First-principles data

rhombohedral Mg2ZrSiO6 (No. 146) / DFT (PBE) (remark: doubtful) / directional harmonic mean hole mass ⟨1/m_h*⟩⁻¹ 2.577 mₑ
rhombohedral In3Al2P5 (No. 160), +2.4% (0001) biaxial strain / DFT (PBE) / directional harmonic mean hole mass ⟨1/m_h*⟩⁻¹ 0.198 mₑ / total energy per atom referenced to zero strain 12.03 meV per atom / mean in-plane stress (negative in compression) 3.235 GPa
monoclinic Mo2SSe2Te (No. 11) / vdW-DF-cx / directional harmonic mean hole mass ⟨1/m_h*⟩⁻¹ 1.151 mₑ
rhombohedral Al2PAs (No. 160) / DFT (LDA) / directional harmonic mean hole mass ⟨1/m_h*⟩⁻¹ 0.277 mₑ
rhombohedral K2O6BrCl (No. 160), +3.6% axial strain in the [1-100] direction / DFT (LDA) / directional harmonic mean hole mass ⟨1/m_h*⟩⁻¹ 2.454 mₑ
orthorhombic KScSn2O6 (No. 25), +1.5% (010) biaxial strain / GLLB-SC (remark: doubtful) / directional harmonic mean hole mass ⟨1/m_h*⟩⁻¹ 2.478 mₑ
orthorhombic SnGeS2 (No. 36) / rev-vdW-DF2 / directional harmonic mean hole mass ⟨1/m_h*⟩⁻¹ 0.351 mₑ
monoclinic Y3Sc4N7 (No. 12), ordering with C2/m symmetry, 48% of pairs unlike / DFT (r2SCAN) / directional harmonic mean hole mass ⟨1/m_h*⟩⁻¹ 0.367 mₑ
trigonal MgZn5Se3Te3 (No. 156) / LAK (remark: doubtful: the differences between the cells may be largely numerical noise or rounding) / directional harmonic mean hole mass ⟨1/m_h*⟩⁻¹ 0.322 mₑ
WMoS3Se, two-dimensional (2D) nanosheet, +1.6% in-plane uniaxial strain perpendicular to the shortest lattice vector, other dimensions fixed / GLLB-SC / directional harmonic mean hole mass ⟨1/m_h*⟩⁻¹ 2.103 mₑ
sulvanite-type Cu3TaSe4 / DFT (r2SCAN) / directional harmonic mean hole mass ⟨1/m_h*⟩⁻¹ 0.649 mₑ
GeSi5N8 (Pm) / GFN1-xTB (tight binding) / directional harmonic mean hole mass ⟨1/m_h*⟩⁻¹ 1.837 mₑ
monoclinic Zn4Te3S (No. 8) / DFT (LDA) / directional harmonic mean hole mass ⟨1/m_h*⟩⁻¹ 0.228 mₑ
Mg5ZnO6 (C2/m), +1.5% biaxial strain in the (010) plane, other dimensions held / DFT (PBE) (remark: doubtful) / directional harmonic mean hole mass ⟨1/m_h*⟩⁻¹ 1.536 mₑ
orthorhombic GaB5N4P2 (No. 38) / r²SCAN+D3(BJ) (remark: doubtful) / directional harmonic mean hole mass ⟨1/m_h*⟩⁻¹ 0.491 mₑ
tetragonal PbZnO2 (No. 99) / r²SCAN+rVV10 (remark: doubtful) / directional harmonic mean hole mass ⟨1/m_h*⟩⁻¹ 0.826 mₑ
YSiGeNbO8 (I-4m2) / DFT (r2SCAN) / directional harmonic mean hole mass ⟨1/m_h*⟩⁻¹ 3.131 mₑ
PbSe (P63/mmc) / DFT (PBEsol) / directional harmonic mean hole mass ⟨1/m_h*⟩⁻¹ 0.249 mₑ; vs measured: PbSe (Fm-3m): hole mass = 0.34 m_e (weighted average)
orthorhombic W3MoS8 (No. 25), -1.5% (010) biaxial strain / PBE+D3(BJ) / directional harmonic mean hole mass ⟨1/m_h*⟩⁻¹ 0.725 mₑ / total energy per atom referenced to zero strain 7.772 meV per atom / mean in-plane stress (negative in compression) -4.728 GPa
Mg3Zn5O8 (Pm) / DFT (LDA) / directional harmonic mean hole mass ⟨1/m_h*⟩⁻¹ 0.726 mₑ
ScTlS2 (P63/mmc), +1.2% biaxial strain in the (10-10) plane / DFT (PBE) / directional harmonic mean hole mass ⟨1/m_h*⟩⁻¹ 0.354 mₑ / total energy per atom referenced to zero strain 2.008 meV per atom / mean in-plane stress (negative in compression) 1.197 GPa
SrSi2 (Pnma) / optB88-vdW / directional harmonic mean hole mass ⟨1/m_h*⟩⁻¹ 0.315 mₑ; vs measured: SrSi2 (P4132): hole mass = 0.154 m_e (single crystal, Shubnikov-de Haas)
orthorhombic BeBrCl (No. 55), -1% axial strain in the [001] direction / DFT (LDA) / directional harmonic mean hole mass ⟨1/m_h*⟩⁻¹ 2.237 mₑ
orthorhombic Ba2ZnS3 (No. 62), -1.5% (001) biaxial strain / DFT (PBE) / directional harmonic mean hole mass ⟨1/m_h*⟩⁻¹ 0.774 mₑ / total energy per atom referenced to zero strain 3.238 meV per atom / mean in-plane stress (negative in compression) -1.218 GPa
rhombohedral AgAsNF (No. 160) / PBE+D3(BJ) / directional harmonic mean hole mass ⟨1/m_h*⟩⁻¹ 0.923 mₑ
GaAlO3 (P21), +1.5% uniaxial strain along [100], other dimensions held / GLLB-SC (remark: doubtful) / directional harmonic mean hole mass ⟨1/m_h*⟩⁻¹ 6.057 mₑ
rhombohedral Mg3GaAlO6 (No. 160), +0.5% axial strain in the [0001] direction / r²SCAN+rVV10 (remark: doubtful) / directional harmonic mean hole mass ⟨1/m_h*⟩⁻¹ 3.059 mₑ
Sn3PtS7Se (R3m), +1% uniaxial strain along [0001] / PW91 / directional harmonic mean hole mass ⟨1/m_h*⟩⁻¹ 0.940 mₑ
trigonal Mo4SeTe7 (No. 156), -1% axial strain in the [1-100] direction / GLLB-SC / directional harmonic mean hole mass ⟨1/m_h*⟩⁻¹ 1.755 mₑ
tetragonal K2SnCl6 (P4/mnc), -3% uniaxial strain along [001] / DFT (r2SCAN) (remark: doubtful) / directional harmonic mean hole mass ⟨1/m_h*⟩⁻¹ 1.470 mₑ
layered Li2MnO3 (C2/m) / vdW-DF / directional harmonic mean hole mass ⟨1/m_h*⟩⁻¹ 3.147 mₑ / maximum local spin moment 2.600 μB; vs measured: ordered moment = 2.29 μB (monoclinic layered honeycomb, single crystal, for Mn, 10 K, single-crystal neutron diffraction)
2H-CuGaO2 (No. 194) / DFT (PBE) (remark: doubtful) / directional harmonic mean hole mass ⟨1/m_h*⟩⁻¹ 3.594 mₑ